Simulation summary

r²SCAN0 gives Cu2MgSiS4 (Pmn21) (-0.5% (001) biaxial strain) a calculated smallest valence-to-conduction band gap at the same k-point of 4.109 eV. In the lab, unstrained Cu2MgSiS4 (orthorhombic, Pmn21) shows a band gap of 3.2 eV. r²SCAN0 predicts that ilmenite zinc tin trioxide (-3% uniaxial strain parallel to [0001]) has a calculated band gap Eg of 4.52 eV. In the lab, unstrained ZnSnO3 (R-3) shows a band gap of 3.7 eV (powder, optical absorption). PBEsol predicts that Sn2FeBa3O9 (P-3m1) (-0.8% uniaxial strain parallel to [11-20]) has a net spin moment of 0.27 Bohr magnetons per atom. r2SCAN predicts that Ta2MoWSi2C6 (Cm) (+2.4% biaxial strain in the (001) plane) has a mean atomic volume of 12.7 Å³/atom.